* Y3ScO6 (R3), +0.5% biaxial strain in the (10-10) plane: LDA energy relative to the unstrained cell 0.482 meV/atom, mean in-plane stress, positive in tension 1.167 GPa
* trigonal Na₂PO₈F (P3): WC energy of formation -0.7 eV/atom
* tetragonal ordered AlAs₀.₅Sb₀.₅ (P4̄m2): revPBE mean electron mass 0.10 m_e
* trigonal VSi₂C₂Sn (P3m1): PET-OMat-S (machine-learned potential) energy of formation 0.2 eV/atom
* trigonal In₂GaAlAs₄ (P3m1): PBE volume 27 Å³/atom
* Lu2Fe2O5 (Pbam): r2SCAN largest spin moment on one atom 3.540 μB
* tetragonal Mg₂CdHg₂Te₅ (I4̄m2): LDA bulk modulus 43 GPa
* trigonal Cs₄Au₆S₅ (P31m), (0001)-plane biaxial strain: +1.5%: PET-MAD-S 1.6+D3(BJ) (machine-learned potential) volume 32 Å³/atom; vs lab value: unstrained Cs4Au6S5 (P31m): volume 32.04 Å³/atom (diffraction)
* tetragonal SrFe₂SnO₆ (P4/mmm): PBE volume 11 Å³/atom
* orthorhombic ScTiN₂ (Pmmn): PET-MAD-S 1.6 (machine-learned potential) energy of formation -2.1 eV/atom
* β-H₂CoO₂: HSEsol net moment 0.6 μB/atom
* orthorhombic ordered Sn₀.₁₂₅Ge₀.₁₂₅Si₀.₇₅ (Amm2): r2SCAN lattice constant a 3.959 Å, lattice constant b 7.932 Å, lattice constant c 11.23 Å, density 3.388 g/cm³, mean distance to the nearest neighbour 2.394 Å, shortest distance from Sn to its first shell of neighbours 2.516 Å